Compound & Symmetry & Case & Theory & Result & measured \\
\hline
Ba4YSbO8 & Cmmm & - & LDA & calculated minimum direct band gap 3.291 eV & - \\
S & P3221 & +1.5% uniaxial strain along [0001], other dimensions held & r2SCAN+D3(BJ) & calculated minimum direct band gap 2.263 eV & - \\
LaCu2BiO2Te2 & Cmm2 & - & r²SCAN & calculated minimum direct band gap 0.787 eV & - \\
CdSnSeTe & - & ultrathin sheet, +2% biaxial strain in its plane & PBEsol & calculated minimum direct band gap 0.644 eV & - \\
Cd$_{6}$S$_{2}$SeTe$_{3}$ & Cm & -2% biaxial strain in the (001) plane & HSE06 & calculated minimum direct band gap 1.206 eV & - \\
Ba$_{2}$TiSnO$_{6}$ & P4/mmm & - & WC & calculated minimum direct band gap 2.060 eV & - \\
Be$_{2}$Zn$_{3}$S$_{3}$Te$_{2}$ & R3m & - & B3LYP & calculated minimum direct band gap 1.887 eV & - \\
MgZnO$_{2}$ & Cm & +0.8% biaxial strain in the (001) plane & HSE06@PBE & calculated minimum direct band gap 3.633 eV & MgZnO2 (alloy, P63mc): band gap = 4.5 eV (film) \\
Al2LuO6Y & P4/mmm, no. 123 & - & PBEsol & calculated minimum direct band gap 3.176 eV & - \\
InGaAlN$_{3}$ & I4mm & - & r2SCAN-L & calculated minimum direct band gap 1.607 eV & - \\
Ga$_{4}$TiO$_{8}$ & C2/m & at 2 GPa & r²SCAN & calculated minimum direct band gap 3.047 eV & - \\
Ca2SiS4 & P21/m & - & DD-r2SCANH & calculated minimum direct band gap 4.514 eV & - \\
CsMg$_{2}$Cd$_{2}$As$_{3}$ & Pmmm & - & revTPSS & calculated minimum direct band gap 0.783 eV & - \\
SbOI (antimonyl iodide) & P4/nmm & - & r2SCAN+D4 & calculated minimum direct band gap 2.009 eV & - \\
BaZn2As2 & P-3m1 & +2% biaxial strain in the (0001) plane & r²SCAN & calculated minimum direct band gap 0.463 eV & - \\
SiSe$_{2}$ (silicon diselenide) & P$\bar{3}$m1 & -3% uniaxial strain along [11-20], other dimensions held & HSE06+D3 & calculated minimum direct band gap 1.902 eV; elastic strain energy 11.37 meV atom⁻¹; σ$_{uniaxial}$ (tensile > 0) -5.824 GPa & - \\
In3GaS4 & P3m1 & - & HSE06 & calculated minimum direct band gap 1.579 eV & - \\
C4H5F3O3 & P-1 & at 1.5 GPa & TPSSh & calculated minimum direct band gap 6.289 eV & - \\
InS (indium monosulfide) & I4/mmm & - & TM & calculated minimum direct band gap 1.288 eV & InS (β, orthorhombic): smallest direct gap = 2.58 eV \\
PbGeAl$_{2}$F$_{10}$ & C2 & - & HSE06 & calculated minimum direct band gap 6.253 eV & - \\
C$_{3}$H$_{3}$BrN$_{2}$O$_{3}$ & P2$_{1}$/m & -1% biaxial strain in the (001) plane & LDA & calculated minimum direct band gap 3.082 eV & - \\
InB$_{2}$N$_{3}$ & P6$_{3}$/m & - & HISS & calculated minimum direct band gap 3.783 eV & - \\
MoSeTe & Cm & - & rev-vdW-DF2 & calculated minimum direct band gap 0.887 eV & - \\
SnPtSe4 & Imma & - & HSE06 & calculated minimum direct band gap 1.094 eV & - \\